DFT results

| Formula | Symmetry | System | lab value | Method | Remark | Result |
|---|---|---|---|---|---|---|
| ordered SrMn2Si1.5Ge0.5 | Amm2, No. 38 | - | - | optB86b-vdW | - | electronic density of states near the Fermi level (within about 0.2 eV) 0.588 states/eV per atom; spin polarization around the Fermi energy -29.53 %; largest atomic spin magnetic moment 2.001 μ_B |
| GdCoPbSi2 | Aem2 | - | - | PET-OMat-S (machine-learned potential) | - | bulk modulus B0 82 GPa |
| B4 Ni2 Ta1 | Immm, No. 71 | at a pressure of 1.5 GPa | - | r²SCAN+rVV10 | - | cell volume per atom 8.5 Å^3/atom |
| Al2 Ge1 S1 | I-42d, No. 122 | - | - | GGA-PBEsol | - | cell volume per atom 21.9 Å^3/atom |
| Ta2MoWSi2C6 | Cm | - | - | HISS | - | cell volume per atom 12.1 Å^3/atom |
| C4H6 | C2/m, No. 12 | -0.75% isotropic strain within the (001) plane | - | DFT-LDA | doubtful | hole effective mass (harmonic mean over directions) 1.087 m0 |
| CuZrF6 | P21/c | - | - | SevenNet-l3i5 (machine-learned potential) | - | bulk modulus B0 20 GPa |
| Al2 Pd5 | C2/c, No. 15 | - | - | GGA-PBEsol | - | R(589 nm) 59.75 %; n(589 nm) 2.228; extinction coefficient k at 589 nm 3.424; n(193 nm) 1.548; extinction coefficient k at 193 nm 1.476 |
| Bi2 Na2 O2 S1 Se1 | P4mm, No. 99 | - | - | GW (G₀W₀@r²SCAN) | - | computed Eg^dir 2.409 eV |
| Al7 Co1 Ta2 Ti2 | Imm2, No. 44 | -1.5% isotropic strain within the (001) plane | - | PET-OMat-S (machine-learned potential) | - | E_strain 4.814 meV per atom; mean in-plane stress σ∥ (positive = tensile) -3.411 GPa |
| I1 Ni1 O6 Rb1 | P312, No. 149 | - | - | LDA+U | - | G_Hill 29.55 GPa; VRH Young's modulus 77.48 GPa; elastic constant C11 163.1 GPa; elastic constant C12 79.00 GPa; elastic constant C13 32.02 GPa |
| S1 Se1 U1 | Pnma, No. 62 | +1.5% [100] uniaxial strain, lateral dimensions fixed | - | HSE | - | largest atomic spin magnetic moment 1.919 μ_B |
| 1T-HfTe2 | P-3m1 | -1.6% uniaxial strain along [11-20] | - | HSE06+D3(BJ) | - | computed electronic band gap 0.00 eV |
| Cd1 Se5 Sn4 | I4/m, No. 87 | -0.75% isotropic strain within the (001) plane | - | rMS-RPBEl | doubtful: the cells may differ in a second way, such as a distortion that only some of them made, so their differences needn't come from the stated change | cell volume per atom 26.5 Å^3/atom |
| Ga1 Hf4 O8 | F-43m, No. 216 | -1.5% biaxial strain in (001), no Poisson relaxation | - | HSE | - | electronic density of states near the Fermi level (within about 0.4 eV) 0.195 states/eV per atom; E_strain 5.492 meV per atom; mean in-plane stress σ∥ (positive = tensile) -3.979 GPa |
| LiH4PCO3 | P21/c | +2.4% uniaxial strain along [010] | LiH4PCO3 (P21/c): a = 9.267, b = 4.604, c = 9.384 Å (single crystal, 85 K, single-crystal X-ray diffraction, on the paper's own axes) | r²SCAN+D3(BJ) | - | cell length a 9.120 angstrom; unit cell dimension b 4.671 angstrom; unit cell dimension c 9.158 angstrom; volumetric mass density 1.748 g/cc; mean nearest-neighbour distance 1.278 angstrom; shortest H nearest-neighbour distance 0.993 angstrom |
| Bi3 La2 Pd1 Rh4 | P-4m2, No. 115 | - | - | r²SCAN | - | electronic density of states near the Fermi level (within about 0.2 eV) 0.436 states/eV per atom; G_Hill 26.19 GPa; VRH Young's modulus 72.65 GPa; elastic constant C11 135.0 GPa; elastic constant C12 96.22 GPa; elastic constant C13 90.04 GPa |
| Mo3 Pt2 | P63/mmc, No. 194 | - | - | rMS-RPBEl | - | electronic density of states near the Fermi level (within about 0.2 eV) 1.195 states/eV per atom |
| Cd7 Se3 Te4 | R3m, No. 160 | +3.6% shear, axes [1-100] and [0001] | - | HSE | - | computed electronic band gap 1.01 eV |
| Fe4 Ni1 Pt3 | Pmmm, No. 47 | - | - | GGA-PBEsol | - | enthalpy of formation -0.17 eV/atom |
| cubic titanium hydride | - | +2% [110] uniaxial strain | - | PET-MAD-S 1.6 (machine-learned potential) | - | E_strain 0.695 meV per atom; uniaxial stress (tension positive) 1.648 GPa |
| C4H12P10S8 | P-1, No. 2 | - | - | rVV10 | - | computed electronic band gap 0.48 eV |
| LuCu6S8 | Fm-3m | - | - | r²SCAN | - | cell volume per atom 22.3 Å^3/atom |
| As3 Bi1 Ru2 | Pm, No. 6 | - | - | r²SCAN | - | E_onset (α = 10 μm⁻¹) 1.026 eV; R(589 nm) 47.35 %; n(589 nm) 4.940; extinction coefficient k at 589 nm 1.501; n(193 nm) 1.157; extinction coefficient k at 193 nm 2.632 |